Calculated properties

## RbAuI3 in C2/m
vdW-DF2 results
ΔHf: -0.74 eV atom⁻¹

## Cr5Ge3 in I4/mcm
r2SCAN+rVV10 results
E_coh: 3.89 eV atom⁻¹

## antifluorite Mg2Ge in Fm-3m
PBE0 results
bulk modulus K: 55 GPa
experimental value: bulk modulus = 54.6 GPa (single crystal, from measured single-crystal elastic constants)

## orthorhombic CaCl2 in Pnnm, orthorhombic
SCAN results
average volume per atom: 27.8 Å^3/atom
experimental value: volume = 28.09 Å³/atom (diffraction)

## orthorhombic As1 Ce1 Rh1 in Pnma, orthorhombic
r2SCAN meta-GGA results
E_coh: 5.35 eV atom⁻¹

## MgCu2-type ZrFe2
r2SCAN+D3 results
ΔHf: -0.21 eV atom⁻¹
experimental value: formation enthalpy = -75 kJ/mol (298.15 K, value recommended from a review of earlier thermodynamic measurements)

## 2H-MoSe2 in P63/mmc
PBE+D3 results
average volume per atom: 19.7 Å^3/atom

## orthorhombic H3 O6 Rb1 Se2 in P2_12_12_1, orthorhombic, on the r2SCAN structure
G0W0@r2SCAN, plus r2SCAN's shift by spin-orbit coupling results
calculated direct gap Eg^dir: 7.23 eV
experimental value: optical gap = 4.84 eV (single crystal, 293 K, optical absorption edge)

## hexagonal Br3 Cs1 Mn1 in P6_3/mmc, hexagonal
r2SCAN meta-GGA results
calculated energy gap: 3.27 eV

## CaCu5-type LaNi5
RPBE results
average volume per atom: 14.8 Å^3/atom
experimental value: volume = 14.42 Å³/atom (diffraction)

## alpha-LiZnPO4
DFT-LDA results
calculated direct gap Eg^dir: 4.47 eV

## Ag2PdO2 in Immm
revPBE results
ΔHf: -0.11 eV atom⁻¹

## titanite-type CaSi2O5 in C2/c, monoclinic
r2SCANh results
elastic tensor component C33: 390 GPa
elastic tensor component C44: 30.0 GPa
elastic tensor component C66: 99.6 GPa

## Eu2ZnGe2OS6 in P-421m
LAK results
magnetization M: 1.17 μ_B/atom

## Ca4Al6WO16 in I-43m
r2SCAN0 results
bulk modulus K: 93 GPa
experimental value: Ca4Al6WO16 (sodalite type): bulk modulus = 59 GPa

## alpha-ThC2 in C2/c
PET-MAD (a learned potential that was trained on r2SCAN), at its own relaxed structure and not DFT's results
ΔHf: -0.40 eV atom⁻¹
experimental value: formation enthalpy = -117 kJ/mol, or -0.404 eV/atom (α, monoclinic)